DFT results

- Ga1 N3 Sc1 Y1 in Imm2, orthorhombic: BLYP formation energy per atom -1.08 eV atom⁻¹
- Cd1 Se2 Zn1 in P3m1, trigonal: rSCAN (remark: doubtful: it includes the strain energy of another functional's geometry) formation energy per atom -0.77 eV atom⁻¹
- MgZn5Te6 in Cm: PBE formation energy per atom -0.52 eV atom⁻¹
- Nb1 Ru1 in Cmmm, orthorhombic: PBE+SOC formation energy per atom -0.04 eV atom⁻¹
- Ge2 Ta1 Ti1 in Immm, orthorhombic: MACE-MPA-0 (machine-learned potential) formation energy per atom -0.29 eV atom⁻¹
- Bi1 Li1 O6 W1 in Imma, orthorhombic: r²SCAN+rVV10 formation energy per atom -1.67 eV atom⁻¹
- Ni2FeMo in P4/mmm: PET-OMat-S (machine-learned potential) formation energy per atom 0.00 eV atom⁻¹
- C1 Fe4 Sn1 Ti2 in P4/mmm, tetragonal: r2SCAN (remark: doubtful: it includes the strain energy of another functional's geometry) formation energy per atom 0.46 eV atom⁻¹
- Al1 In1 N2 in P3m1, trigonal: MACE-MPA-0 (machine-learned potential) formation energy per atom -0.61 eV atom⁻¹
- Ge1 Pt6 Si2 in P-6, hexagonal: LAK (remark: doubtful: it includes the strain energy of another functional's geometry) formation energy per atom -0.53 eV atom⁻¹
- C1 Ge3 O8 in C2, monoclinic: LDA (remark: doubtful: it includes the strain energy of another functional's geometry) formation energy per atom -1.70 eV atom⁻¹
- HfZrN2 in P-6m2: PBE formation energy per atom -1.71 eV atom⁻¹
- Al2 P1 Sb1 in P3m1, trigonal: PBEsol formation energy per atom -0.27 eV atom⁻¹
- Ge2InGaTe5 in P3m1: r2SCAN (remark: doubtful: it includes the strain energy of another functional's geometry) formation energy per atom -0.14 eV atom⁻¹
- Ag2 Co3 Cu1 in P3m1, trigonal: MACE-MPA-0 (machine-learned potential) formation energy per atom 0.27 eV atom⁻¹
- zinc-blende CdS in F-43m: PBEsol formation energy per atom -0.62 eV atom⁻¹; vs experimental value: formation enthalpy = -147.6 kJ/mol, or -0.7651 eV/atom (powder, 298 K, oxide melt drop solution calorimetry)
- Al1 Ga3 O6 in Cm, monoclinic: LDA formation energy per atom -2.50 eV atom⁻¹
- Al1 Fe1 Pt1 Rh1 in Pmmm, orthorhombic: r2SCAN (remark: doubtful: it includes the strain energy of another functional's geometry) formation energy per atom -0.66 eV atom⁻¹
- SnGe2SiO8 in Pmmm: SevenNet-l3i5 (machine-learned potential) formation energy per atom -1.77 eV atom⁻¹
- Ni3 Pb2 S2 in R-3m, rhombohedral: optB88-vdW formation energy per atom -0.43 eV atom⁻¹
- Pt2 S5 Se3 Ta2 in Pm, monoclinic: LDA (remark: doubtful: it includes the strain energy of another functional's geometry) formation energy per atom -0.67 eV atom⁻¹
- MgZrCSe in P3m1: r²SCAN+SOC formation energy per atom -0.37 eV atom⁻¹
- SrAg2 in Fd-3m: MACE-MPA-0 (machine-learned potential) formation energy per atom -0.23 eV atom⁻¹
- Ni4SiGe in P-6m2: MACE-MPA-0 (machine-learned potential) formation energy per atom -0.38 eV atom⁻¹